PBE+D4 gives CaMg2As2 [P-3m1] ((0001) in-plane biaxial strain of +1.6%) (remark: doubtful: the cell isn't fully relaxed; without LO-TO splitting) a top optical phonon of 254 cm-1.

LDA gives Ni [I4/mmm] (remark: doubtful) a net moment of 0.46 μB/atom. When Ni (fcc, Fm-3m) is measured, the saturation moment per atom is 0.606 μB (0 K).

PET-OMAD-S+D3(BJ) (machine-learned potential) predicts that Ga4TeSeS2 [P3m1] has an energy of formation of -0.51 eV/atom.

HSE06@PBE predicts that AgAlSSe [Cc] (+0.75% biaxial strain in the (010) plane) has a calculated smallest direct gap of 2.493 eV.

PBEsol predicts that MgZnNF [P-6m2] ((0001) in-plane biaxial strain of -2%) has a volume of 11.5 Å³/atom.

rev-vdW-DF2 gives Sn2Sb2Te5 [R3m] a volume of 33.3 Å³/atom.

r2SCAN+D3(BJ) predicts that GeSiBi2Cl2 [Pmm2] has a volume of 30.6 Å³/atom.

HSE06@PBE predicts that MoSTe [R3m] (+1% uniaxial strain along [1-100]) has a calculated smallest direct gap of 1.827 eV.

PBEsol predicts that Al2NP [P3m1] (+2.4% uniaxial deformation along [1-100]) has an energy relative to the unstrained cell of 3.976 meV/atom and a uniaxial stress, positive in tension of 3.546 GPa.

MACE-MPA-0 (machine-learned potential) predicts that ZrSn2GeSi2N8 [Pm] (-1.5% uniaxial deformation along [001]) has an energy relative to the unstrained cell of 1.208 meV/atom and a uniaxial stress, positive in tension of -1.756 GPa.

PBE+D3(BJ) predicts that SbVSe4 [P-6m2] ((0001) in-plane biaxial strain of -1%) has a net moment of 0.15 μB/atom.

LDA predicts that Co6Cu [R-3m] has a net moment of 1.31 μB/atom.

LDA predicts that Ti3SnO8 [C2/m] (+1.2% biaxial strain in the (001) plane) has a mean electron mass of 0.71 m_e.

PBEsol predicts that Ba2TiZrO6 [P4/mmm] has a volume of 13.6 Å³/atom.

MACE-MPA-0 (machine-learned potential) gives SnO2 [Fddd] a volume of 23.5 Å³/atom. As measured, SnO2 (P42/mnm) has a volume of 11.91 Å³/atom (diffraction).

PBE predicts that HfScAuGa [F-43m] has a volume of 19.4 Å³/atom.

PBE+D3(BJ) predicts that PCl5 [P21/c] (remark: doubtful) has a volume of 29.0 Å³/atom.

WC predicts that WTi2VSe8 [Cmm2] has a density of states within about 0.4 eV of the Fermi level of 0.663 states/eV per atom, a spin polarisation near the Fermi level of 21.76 % and a largest spin moment on one atom of 1.320 μB.

revPBE+D3(BJ) predicts that Al3P2As [P3m1] ((0001) in-plane biaxial strain of +2.4%) has a mean electron mass of 0.33 m_e.

PBEsol predicts that A-type Y2O3 [P-3m1] has an energy of formation of -3.65 eV/atom. In experiments on Y2O3 (Ia-3), the formation enthalpy is -1906.7 kJ/mol.

PBE gives V3CP [Cmcm] a lattice constant a of 3.121 Å, a lattice constant b of 9.677 Å and a lattice constant c of 7.523 Å.

PBEsol predicts that TiTaNbMo3 [Cmm2] has a density of states within about 0.2 eV of the Fermi level of 0.968 states/eV per atom.

GFN1-xTB (tight binding) gives Ge5Si2C [P3m1] (uniaxial [11-20] strain of +3%, laterally clamped) a density of states within about 0.2 eV of the Fermi level of 0.127 states/eV per atom, an energy relative to the unstrained cell of 6.754 meV/atom and a uniaxial stress, positive in tension of 2.951 GPa.

PET-OMat-S (machine-learned potential) predicts that Cs2InBiBrCl5 [I4mm] (uniaxial [001] strain of -2.25%, laterally clamped) has an energy relative to the unstrained cell of 1.747 meV/atom and a uniaxial stress, positive in tension of -0.679 GPa.

MACE-MPA-0 (machine-learned potential) predicts that La2ScGaO6 [P21/c] has a volume of 12.8 Å³/atom.

PBEsol gives a sheet of CuSnO2 (uniaxial strain of +1% parallel to the shortest primitive vector) (remark: doubtful) a work function of 5.20 eV.

PBE predicts that tetragonal Zn3P2 (+0.8% uniaxial deformation along [100]) (remark: doubtful: the gap is so narrow that the bands may be inverted) has a hole mass (harmonic mean over directions) of 0.194 m_e.

PBE gives a sheet of TiSnSe4 a work function of 5.79 eV.

r2SCAN gives Sr4ZrTi3O12 [Pmmm] (2 GPa) a calculated smallest direct gap of 2.595 eV.

PBE+D3 predicts that CdI2-type MgBr2 ((0001) in-plane biaxial strain of +1%) has a lowest optical phonon at the zone centre (negative if imaginary) of 91.24 cm⁻¹, a mean electronic relative permittivity of 3.380, a long-wavelength refractive index (mean over directions) of 1.839 and a birefringence (extraordinary less ordinary index) of -0.104.

LDA gives Mg6SeTe5 [Cmmm] (ε_biax = +2.4% in the (001) plane, all other strains zero) an energy relative to the unstrained cell of 10.54 meV/atom and a mean in-plane stress, positive in tension of 2.637 GPa.

MACE-MPA-0 (machine-learned potential) gives hcp Cu (+1% uniaxial deformation along [11-20]) a lowest optical phonon at the zone centre (negative if imaginary) of 102.5 cm⁻¹.